Computed values

Formula & Space group & Case & Method & Atomic volume [Å³ per atom] & lab value \\
\hline
palmierite-type Ba$_{3}$Nb$_{2}$O$_{8}$ & - & - & r²SCAN & 17.4 & volume = 17.29 Å³/atom (diffraction) \\
RhSi$_{2}$ & #225 & - & HSE & 14.8 & - \\
Rb$_{2}$YScSe$_{4}$ & #10 & - & r²SCAN & 29.2 & - \\
AlBAs$_{2}$ & #115 & - & GGA-PBEsol & 18.0 & - \\
Sc3S4 & I4/mmm & - & PET-MAD-S 1.6 (machine-learned potential) & 19.9 & - \\
Mg3GaN & Pm-3m & - & DFT-LDA & 14.9 & - \\
ramsdellite TiO2 & Pnma & - & DFT-LDA & 10.7 & volume = 11.43 Å³/atom (diffraction) \\
BaAgGa$_{3}$ & #107 & - & r²SCAN & 23.0 & - \\
AuSbF$_{6}$ & #148 & - & SevenNet-l3i5 (machine-learned potential) & 17.3 & - \\
MgCu2SiSSe3 & Cm & - & SCAN+rVV10 & 20.7 & - \\
monoclinic Sb2SSeTe & P2_1/m & - & r2SCAN+D3(BJ) & 28.9 & - \\
CuAu$_{2}$Ag$_{6}$Sn$_{3}$ & #12 & - & GGA-PBEsol & 17.8 & - \\
KHS & Cmcm & - & HSE & 23.3 & - \\
SnPbGe2Te6 & P312 & +1% biaxial strain in the (0001) plane & rVV10 & 34.1 & - \\
Ag2CuAsTe4 & I-4 & +1% biaxial strain in the (110) plane & DFT-LDA & 28.9 & - \\
Mo2C & P-3m1 & - & HSE & 12.2 & - \\
ScHfIrCu & #216 & - & r²SCAN & 16.9 & - \\
TiWB$_{2}$ & #38 & - & OFR2 & 10.2 & - \\
ZnHOF & #160 & initially R3m & r²SCAN & 10.1 & ZnHOF (Pnma): volume = 9.38 Å³/atom (diffraction) \\
AuAg2Sn & C2/m & - & SOGGA & 17.9 & - \\
CdBe$_{7}$S$_{5}$Se$_{3}$ & #156 & - & HSE & 16.5 & - \\
SiSn & R-3m & - & optPBE-vdW & 28.2 & - \\
Sc3NiGa2Al3 & P-62m & - & GGA-PBEsol & 16.7 & - \\
L21 NbRu$_{2}$Al & - & (001) in-plane biaxial strain of +1.5% & HSE & 14.7 & unstrained NbRu2Al (Fm-3m): volume = 14.43 Å³/atom (diffraction) \\